Calculated properties

Calculations on Cd₄MgZnSe₅Te (Cm) (-1% biaxial strain in the (001) plane) with HSE06 yield an a-axis lattice constant of 15.86 Å, a cell length b of 4.274 Å, a c-axis length of 10.41 Å, a crystallographic density Dx of 5.184 g/cm³, a mean nearest-neighbor separation of 2.584 Å and a shortest Se–neighbor distance in the first coordination shell of 2.489 Å.
Calculations on CsAg2YCl6 (R-3) with GW (G0W0@HSE06) yield a theoretical lowest direct bandgap of 5.968 eV.
With r2SCAN, we obtain for LaZrSi (P4/nmm) a V/N of 25.1 Å^3/atom.
With PBEsol, we obtain for tetragonal scheelite bismuth orthovanadate (I4₁/a) (-1% uniaxial strain along [001]) (remark: without LO-TO splitting) a highest Γ-point phonon frequency of 809 1/cm. Experimentally, unstrained BiVO4 (monoclinic scheelite (clinobisvanite), C2/c) has a highest zone-centre phonon of 826 cm⁻¹ (powder, Raman spectroscopy).